Compound  Space group  System  Method  Remark  Result  measured
Sc$_{6}$PtP$_{2}$Se$_{3}$  P-1  -  optPBE-vdW  -  density of states within about 0.4 eV of the Fermi energy 0.514 states/eV per atom  -
Hf$_{2}$TiPt$_{9}$  P4/mmm  -  r2SCAN meta-GGA  -  density of states within about 0.4 eV of the Fermi energy 0.367 states/eV per atom  -
RbK2Cl3  Immm  (010) slab, 6.4 Å film  r2SCAN meta-GGA  -  average distance from each atom to its closest neighbor 3.146 Å; film thickness t from the outermost nuclear positions 3.452 Å; smallest interatomic separation 3.116 Å  -
Zr$_{2}$CoGe (100)  P2$_{1}$/m  10.1 Å film  HISS  doubtful: it includes the strain energy of another functional's geometry  E$_{surf}$ 1.50 J m⁻²  -
RbLiPdF6  P312  (11-20) surface, 10.5 Å film  HSE06 hybrid DFT  -  computed bandgap 0.90 eV  -
SrCa$_{4}$Au$_{2}$ (001)  P2$_{1}$/m  8.1 Å film  r2SCAN meta-GGA  -  average distance from each atom to its closest neighbor 2.984 Å; film thickness t from the outermost nuclear positions 7.438 Å; smallest interatomic separation 2.898 Å  -
Pb$_{5}$Se$_{2}$Te$_{3}$ (100)  I4/mmm  6.7 Å film  r2SCAN meta-GGA  -  vacuum work function 4.26 eV  -
Li$_{4}$HfTi$_{3}$Rh$_{4}$Pb$_{4}$  P-43m  -  DFT (PBEsol)  -  formation energy per atom -0.45 eV atom⁻¹  -
CoAuCu4Sn6  P-3m1  (10-10) surface, 10.6 Å film  DFT (PBEsol)  -  E$_{surf}$ 1.01 J m⁻²  -
Ti$_{4}$Ru$_{5}$Sn (110)  P4/mmm  8.7 Å film  HISS  -  density of states within about 0.2 eV of the Fermi energy 0.446 states/eV per atom  -
MnAl$_{5}$Cd  Ama2  -  PET-OMat-S (machine-learned potential)  -  incompressibility 81 GPa  -
Nb2MnFe2Al  Cmcm  -  HSE06 hybrid DFT  doubtful  volume 15.2 A^3/atom  -
Ag$_{3}$AuSe$_{2}$ (10-10)  R32  8.4 Å film  DFT-LDA  -  VBM depth below vacuum 5.63 eV  -
wurtzite GaAs  P6$_{3}$mc  -  SCAN  -  computed maximum gap around the Fermi energy 0.772 eV; computed occupied-unoccupied gap 0.772 eV  GaAs (phase not stated): band gap = 1.42 eV (298 K, direct, high purity)
Cd$_{2}$Zn$_{3}$S$_{2}$Se$_{3}$ (11-20)  R3m  6.0 Å film  r2SCAN meta-GGA  -  VBM depth below vacuum 6.00 eV  -
PdGeBi (001)  C2/m  15.0 Å film  DFT (PBEsol)  -  computed bandgap 0.00 eV  -
KRuO$_{3}$ (10-11)  R-3m  13.4 Å film  DFT (PBEsol)  -  computed bandgap 0.00 eV  -
Y$_{2}$Ir$_{3}$Rh  R-3m  Va$_{Ir}$ (q = 0), 24-atom cell  HSE06 hybrid DFT  -  density of states within about 0.4 eV of the Fermi energy 0.493 states/eV per atom  -
β-Y$_{2}$Si$_{2}$O$_{7}$  -  Nb$_{Si}$, 1 in 6  r2SCAN meta-GGA  doubtful: two programs disagree under PBEsol  largest local spin magnetic moment μ$_{spin}$ 0.456 μB  -
Ca2MgAu4Ga3  P-4m2  neutral Au vacancy (site 3 of 3), 30-atom cell, from the pure elements  DFT-LDA  doubtful: it includes the strain energy of another functional's geometry  formation energy 1.69 eV  -
Ti$_{2}$HfIr$_{2}$CoAl$_{2}$  P-4m2  -  r2SCAN meta-GGA  -  computed bandgap 0.00 eV  -
Ti2Te  I4/mmm  (001) surface, 13.1 Å film  r2SCAN+SOC  -  density of states within about 0.2 eV of the Fermi energy 1.114 states/eV per atom  -
BaSr$_{2}$CrF$_{8}$ (110)  P-1  7.1 Å film  r2SCAN+rVV10  -  VBM depth below vacuum 4.69 eV  -
HfIrIn  P-62m  -  r2SCAN meta-GGA  -  density of states within about 0.4 eV of the Fermi energy 0.370 states/eV per atom  -
SrCaMnSe3  Cmcm  Ag substituting for Mn, 1 in 6  r2SCAN meta-GGA  not the ground state  unit cell dimension a 4.197 Å; lattice constant b 13.80 Å; lattice parameter c 11.06 Å; mean distance between the dopant and its 4 nearest neighbours 2.671 Å; volume change per atom -0.662 %  -
PbAl$_{2}$S$_{4}$  P4/nbm  -  DFT (PBEsol)  -  computed bandgap 2.00 eV  -
Fe$_{2}$NiGa  I4/mmm  -  PET-OMat-S (machine-learned potential)  -  volume 11.9 A^3/atom  Fe2NiGa (Fm-3m): volume = 12.07 Å³/atom (diffraction)
Cu3Au-type TiIr$_{3}$  -  -  r2SCAN+SOC  -  density of states within about 0.4 eV of the Fermi energy 0.683 states/eV per atom  -
Pb$_{4}$S$_{3}$Se  P2/m  Va$_{Se}$ (q = 0), 32-atom cell, from the pure elements  rev-vdW-DF2  doubtful: it includes the strain energy of another functional's geometry  formation energy 2.09 eV  -
ZnSiO$_{3}$  Ibam  Cu$_{Zn}$, 1 in 8  r2SCAN meta-GGA  -  mean distance between the dopant and its 4 nearest neighbours 1.940 Å; volume change per atom -12.37 %  -
In2Al10P4Bi3As5  P1  -  r2SCAN meta-GGA  -  harmonic mean of the directional hole effective masses 0.232 m_0  -
FeAg$_{3}$F$_{7}$  Cm  Pd$_{Ag}$ (7-fold site), 1 in 9  HISS  -  total spin magnetic moment of the cell 11 μB; largest local spin magnetic moment μ$_{spin}$ 4.297 μB  -